Computed values

Task: estimate the HSE06 result for BePb3S4 [C2/m].
Answer: transverse elastic wave velocity in the polycrystal 1.628 km s⁻¹ and Debye temperature ΘD from the average sound velocity 180.5 K

Q: What does HSE06 give for ZrP2 [P6/mmm]?
A: The volume per atom is 16.2 Å³ per atom.
When ZrP2 (Pnma) is measured, the volume is 16.69 Å³/atom (diffraction).

Task: estimate the r²SCAN result for ditantalum pentoxide [Pmmn, No. 59] ((100) plane strained biaxially by +0.8%).
Answer: first-shell O bond distance (max.) 2.219 Å and perpendicular strain ε⊥ along the (100) normal -0.613 %

Task: estimate the PET-OMAD-S (machine-learned potential) result for Si₂Sn₃ [Imm2, No. 44].
Answer: min. optical phonon freq. at Γ (imag. as negative) 31.01 cm⁻¹

Task: estimate the r²SCAN result for Na3Ag2F4Br [Cm].
Answer: me* 0.48 m_e

Q: What does LDA give for Cu2CdSnSe3Te [Cm]?
A: The heat of formation is -0.28 eV/atom.

Q: What does PBEsol+DMFT give for Cr₂Mn [Cmcm, No. 63] ((010) plane strained biaxially by -0.8%)?
A: The max. long-lived d moment (PM state) is 0.418 μB, the highest instantaneous on-site magnetic moment of the d electrons is 1.995 μB and the mass enhancement m*/m is 1.378.

Q: What does vdW-DF-cx give for Li2CrOCl5 [Cm] (remark: doubtful)?
A: The reciprocal of the direction-averaged inverse hole effective mass is 8.925 m_e.

Task: estimate the BEEF-vdW result for lanthanum sesquioxide [R3̄, No. 148].
Answer: calculated electronic band gap 3.70 eV
Experiment gives La2O3 (P-3m1) a band gap of 6.0 eV.

Task: estimate the PBEsol result for AgInSTe [I2₁2₁2₁, No. 24].
Answer: polycrystalline shear modulus in the Voigt-Reuss-Hill approximation 14.32 GPa, VRH-averaged elastic modulus E 39.21 GPa, Poisson's ratio from the Hill-averaged bulk and shear moduli 0.370, aggregate compressional wave velocity VP 3.495 km s⁻¹ and transverse elastic wave velocity in the polycrystal 1.590 km s⁻¹

Q: What does LDA give for AlCa₃N [Pm3̄m, No. 221]?
A: The DOS near EF (about ±0.2 eV) is 0.758 states/eV per atom, the polycrystalline shear modulus in the Voigt-Reuss-Hill approximation is 38.96 GPa, the VRH-averaged elastic modulus E is 94.73 GPa, the C11 is 101.9 GPa, the C12 is 32.39 GPa and the C44 is 42.04 GPa.

Q: What does PBEsol give for AsIn₅P₄ [R3m, No. 160] (remark: doubtful: the gap is so narrow that the bands may be inverted)?
A: The me* is 0.03 m_e.

Task: estimate the HSE06 result for B₃NP₂ [P3m1, No. 156].
Answer: calculated electronic band gap 1.15 eV

Task: estimate the PBEsol result for C₃Hf₂W [P3̄m1, No. 164].
Answer: volume per atom 11.4 Å³ per atom

Q: What does r²SCAN give for Ca3PBrI2 [Pm] (on the lattice of Cd3PBrI2)?
A: The mean high-frequency relative permittivity is 3.861 and the directionally averaged long-wavelength refractive index is 1.965.

Q: What does r²SCAN give for BeFH [I2₁2₁2₁, No. 24] ((100) plane strained biaxially by -2%)?
A: The strain energy is 1.868 meV atom⁻¹ and the average in-plane stress (tensile positive) is -1.484 GPa.